DFT results

| Compound | Space group | Method | Calculated band gap [eV] | observed |
|---|---|---|---|---|
| ordered In0.5Al0.5P | #115 | GW (G0W0@PBE) | 2.26 | In0.5Al0.5P (alloy, F-43m): smallest direct gap = 2.69 eV (film, 5 K) |